compound; symmetry; system; theory; remark; result; observed
cubic SrCdHf2O6; Fm-3m; -; GGA-PBEsol; -; "density 8.007 g/cm³; mean distance to the nearest neighbour 2.207 Å; lattice constant a 8.152 Å; mean distance from the Cd site to its 12 nearest neighbours 2.882 Å"; -
Ge9Si7; P3m1; +1.5% biaxial strain in the (10-10) plane, other dimensions held; GGA-PBE; doubtful: the gap is so narrow that the bands may be crossed or inverted; calculated smallest direct gap 0.239 eV; -
tetragonal ordered ZnS0.5Se0.5; P-4m2; -; mBJ; -; calculated band gap 3.18 eV; -
hexagonal AlN (aluminium nitride); P6_3/mmc; -; DFT-LDA; without LO-TO splitting; top optical phonon 892 cm⁻¹; AlN (F-43m): highest zone-centre phonon = 646 cm⁻¹ (film, infrared spectroscopic ellipsometry)
cubic Ca3Co8Sb4; Fm-3m; -; GGA-PBE; -; lattice constant a 12.68 Å; -
Pt3PdGe2Si2; Pm; -; r2SCAN+rVV10; doubtful: it includes the strain energy of another functional's geometry; energy of formation -0.55 eV per atom; -
Co6B2Pb5; P-62m; -; GGA-PBE; -; largest spin moment on one atom 0.000 μB; -
diamond cubic Si; Fd-3m; -; GGA-PBEsol; -; "lattice constant a 5.435 Å; density 2.324 g/cm³; mean distance to the nearest neighbour 2.354 Å; shortest distance from Si to another atom 2.354 Å"; a = 5.43 Å (face-centred cubic), density = 2.34 g/cm³ (approximate)
rhombohedral LiCu3O2; R-3m; under an applied pressure of 2.5 GPa; GW (G0W0 from PBE); -; calculated smallest direct gap 1.870 eV; -
AgLiCuS2; I-4m2; at 8 GPa; GGA-PBEsol; -; volume 14.2 Å³ per atom; -
MgZn2O3; Cm; -; GGA-PBE; -; volume 12.3 Å³ per atom; -
Cr5B2P; I4/mcm; -; GGA-PBE; -; largest spin moment on one atom 0.000 μB; -